Simulation summary

Within DFT-PBEsol, NiTe (space group R3m) is found to have a V/N of 18.5 Å3/atom. Experiment gives NiTe (P63/mmc) a volume of 18.15 Å³/atom (diffraction).
Mg5Ag4Cu (space group P4/mmm) was studied in PET-OMat-S (machine-learned potential), where its V/N equals 17.9 Å3/atom.
InCuHfS3 (space group P21/m) was studied in PET-OMat-S (machine-learned potential), where its V/N equals 22.3 Å3/atom.
Within DFT-PBEsol, Ac4Ag4O4SeS3 (space group I4mm) is found to have a V/N of 19.5 Å3/atom.
Cu4Mg2TiSnS2Te6 (space group Cm) was studied in hybrid DFT (HSE06), where its V/N equals 26.9 Å3/atom.
Within DFT (r2SCAN), rhombohedral perovskite LaCuO3 is found to have a V/N of 11.5 Å3/atom. Measurements on it find a volume of 11.54 Å³/atom (diffraction).
Y7Ni2Te2 (space group Imm2) was studied in PET-OMat-S (machine-learned potential), where its V/N equals 26.5 Å3/atom.
LaOH (space group F-43m) was studied in DFT (r2SCAN), where its V/N equals 15.2 Å3/atom.
Zr3TiFe4H4 (space group Fmm2) was studied in PET-OMat-S (machine-learned potential), where its V/N equals 10.9 Å3/atom.
Mo3S2Se4 (space group Cm) was studied in r2SCAN+D3(BJ), where its V/N equals 19.5 Å3/atom.
BaSr3Zr2S4Te4 (space group Amm2) was studied in hybrid DFT (HSE06), where its V/N equals 30.2 Å3/atom.
Within MACE-MPA-0 (machine-learned potential), ScIn2N3 (space group P-3m1) is found to have a V/N of 12.5 Å3/atom.
Within EAM (force field), TiAu2Cu (space group P4/mmm) (remark: doubtful: it relaxed to a cell whose proportions differ from the given one's by over 8%) is found to have a V/N of 16.1 Å3/atom.
Fe5O8 (space group C2/m) was studied in MACE-MPA-0 (machine-learned potential), where its V/N equals 11.1 Å3/atom.
VMoNbS6 (space group Cm) was studied in r2SCAN+D3(BJ), where its V/N equals 18.0 Å3/atom.
BaSrSeTe (space group R3m) was studied in PET-OMAD-S (machine-learned potential), where its V/N equals 35.5 Å3/atom.